First-principles data

Crystal  Space group  Case  lab value  Functional  Remark  Result
trigonal ordered Ta₀.₅Nb₀.₅N  P3m1  -  -  LDA (VWN)  -  calculated VBM–CBM gap 0.00 eV
tetragonal HfSiO₄  I4̄m2  -  -  HSE06@PBE  -  calculated smallest direct gap 5.839 eV
orthorhombic Fe₃Co₃Pb₂C₂  Pmmm  -  -  DFT-PBEsol  -  net magnetic moment μ 0.58 Bohr magnetons per atom
Nb2MoReS8  Pmm2  +0.8% uniaxial strain along [100]  -  PBE+D3(BJ)  -  D(E) averaged from about 0.4 eV below to about 0.4 eV above EF 0.245 states/eV per atom; strain energy Es 0.613 meV per atom; applied uniaxial stress (σ > 0 for tension) 1.567 GPa
monoclinic ordered In₀.₁Ga₀.₁Al₀.₈As  Cm  +2% biaxial strain parallel to (100), zero out-of-plane strain  -  HSE06@PBE  -  calculated VBM–CBM gap 1.58 eV
FePt2Ni  P4/mmm  +1% biaxial strain in the (110) plane  -  DFT-PBEsol  -  volume per atom 13.4 A^3/atom
orthorhombic Fe₄Co₃Ni  Cmmm  -1.5% isotropic strain within the (001) plane  -  DFT-PBEsol  -  D(E) averaged from about 0.2 eV below to about 0.2 eV above EF 1.022 states/eV per atom; spin polarisation of the electronic states near the Fermi level -71.35 %; maximum local spin moment 2.657 μB
tetragonal LaCuTi₂O₆  P4/mmm  -  -  r2SCAN+D3(BJ)  -  E_form -2.94 eV atom⁻¹
rhombohedral PtCoCu₂  R3m  -  -  SevenNet-l3i5 (machine-learned potential)  -  bulk modulus 178 GPa
monoclinic LiAlW₂O₈  P2  -1.5% isotropic strain within the (100) plane  -  HSE06@PBE  -  calculated smallest direct gap 5.005 eV
rhombohedral AgCu₂Ti₂  R3m  -  -  EAM (force field)  -  C44 32.09 GPa; Poisson's ratio (Hill) 0.355; longitudinal wave velocity of the polycrystalline aggregate 4.534 km s⁻¹; transverse sound velocity vt of the polycrystalline aggregate 2.149 km s⁻¹; θD from the mean sound velocity 287.8 K
orthorhombic YAlO₃  -  -  -  DFT-PBE  doubtful  structural energy difference relative to the Pm3̄m form -149.0 meV per atom
rhombohedral ordered In₀.₈Al₀.₂P₀.₆As₀.₄  R3m  -2.4% biaxial strain parallel to (0001), zero out-of-plane strain  -  DFT-PBE  -  electron effective mass 0.05 m_e
tetragonal RuSn₂  P4₂/mnm  -  RuSn2 (I4/mcm): volume 19.37 Å³/atom (diffraction)  PET-MAD-S 1.6+D3(BJ) (machine-learned potential)  -  volume per atom 23.3 A^3/atom
CaHgBi  F-43m  -  -  DFT-PBEsol  -  volume per atom 30.4 A^3/atom
tetragonal ordered KCdCl₁.₅I₁.₅  P4̄m2  -  -  PET-OMat-S (machine-learned potential)  without LO-TO splitting  ω_max(Γ) 251 cm⁻¹
rutile NbO₂  -  -  -  DFT-PBEsol  -  D(E) averaged from about 0.2 eV below to about 0.2 eV above EF 0.507 states/eV per atom
hexagonal SiO₂  P6₃22  -  SiO2 (P42/mnm): optical gap 8.75 eV (single crystal, 290 K, optical absorption threshold)  LAK  -  calculated smallest direct gap 5.815 eV
monoclinic HfSnO₄  P2₁/m  +1% biaxial strain parallel to (010), zero out-of-plane strain  -  DFT-PBEsol  -  electron effective mass 0.41 m_e
orthorhombic PbSiGe₂  Pmm2  ε_[100] = +0.8%, uniaxial  -  DFT-PBEsol  -  volume per atom 26.1 A^3/atom
Au  -  at 4 GPa  Au (Fm-3m) at ambient pressure: melting point 1063 °C (bulk)  DFT-PBEsol  -  D(E) averaged from about 0.2 eV below to about 0.2 eV above EF 0.279 states/eV per atom; average electron speed at the Fermi level 13.49 10⁵ m/s; Tm 1328 K
GeBiSbTe₄  -  isolated sheet  -  DFT (r2SCAN)  -  lowest optical phonon frequency at Γ (imaginary shown as negative) 17.19 cm⁻¹
calcite LuBO3  R-3c  +2% biaxial strain in the (0001) plane, other dimensions held  -  DFT (r2SCAN)  -  mean nearest-neighbor separation 1.567 angstrom; minimum distance from O to its nearest neighbors 1.390 angstrom; maximum first-shell O–neighbour separation r_max 1.390 angstrom
wurtzite CuCl  -  -  CuCl (F-43m): formation enthalpy -138 kJ/mol (298 K)  PET-MAD-S 1.6 (machine-learned potential)  -  E_form -0.56 eV atom⁻¹